Simulation summary

Pd<sub>3</sub>P<sub>2</sub>S<sub>8</sub> [P-3m1, trigonal] (structure from r2SCAN with the rVV10 vdW correction) was studied in r2SCANh, where its calculated band gap equals 2.40 eV. In experiments on it, the band gap is 2.12 eV.
orthorhombic Cr<sub>7</sub>C<sub>3</sub> was studied in r2SCAN0, where its calculated band gap equals 0.89 eV. As measured, Cr7C3 (phase not stated) has a band gap of 0 eV (metallic, no gap).